Calculated properties

WPtCu (I4mm) was studied in GGA-PBEsol, where its mean atomic volume equals 13.9 A^3/atom.

Within GGA-PBEsol, α-TeO2 (P41212) (-3% biaxial strain in the (110) plane, other dimensions held) is found to have a calculated minimum direct energy gap of 2.769 eV. Measurements on unstrained TeO2 (alpha-TeO2 (paratellurite), P41212) find a smallest direct gap of 3.79 eV (powder, diffuse reflectance spectroscopy).

Within r2SCAN meta-GGA, CuRbSeTe₂ (No. 15) is found to have an enthalpy of formation of -0.45 eV/atom.

AlNb₂C (No. 166) (+1.5% isotropic strain within the (0001) plane) was studied in HSE06 hybrid DFT, where its lowest optical phonon frequency at Γ (imaginary shown as negative) equals 170.4 1/cm.

Ag₂ScSi₂ (No. 139) was studied in GGA-PBEsol, where its mean atomic volume equals 17.0 A^3/atom.

Within r2SCAN meta-GGA, 3R-copper gallium oxide (-0.5% isotropic strain within the (101̄0) plane) is found to have a lowest optical phonon frequency at Γ (imaginary shown as negative) of 132.7 1/cm.

Within r2SCAN meta-GGA, Al₂Ag₂SeS₃ (No. 5) (remark: doubtful) is found to have a directional harmonic mean hole mass ⟨1/mh*⟩⁻¹ of 1.159 m_e.

Within MACE-MPA-0 (machine-learned potential), PdMnTiHf (No. 99) (remark: without LO-TO splitting) is found to have a highest-frequency Γ mode without LO–TO splitting of 247 1/cm.

SnGaMg₂ (No. 139) was studied in HISS+SOC, where its calculated band gap equals 0.00 eV.

Within DD-RSH-CAM, cubic zirconium(IV) nitride is found to have a calculated minimum direct energy gap of 1.536 eV. When Zr3N4 (I-43d) is measured, the band gap is 1.6 eV (cubic Th3P4 type, direct; spectroscopy combined with theory, soft X-ray spectroscopy).

Within r2SCAN meta-GGA, GaMnRu₂ (No. 225) (with the lattice vectors of Co₂MnGa) is found to have an average nearest-neighbour interatomic distance of 2.458 Å and an average Ru-site bond length (8 nearest neighbors) of 2.458 Å.

BaCa2Mg (P4/mmm) was studied in HISS+SOC, where its calculated band gap equals 0.00 eV.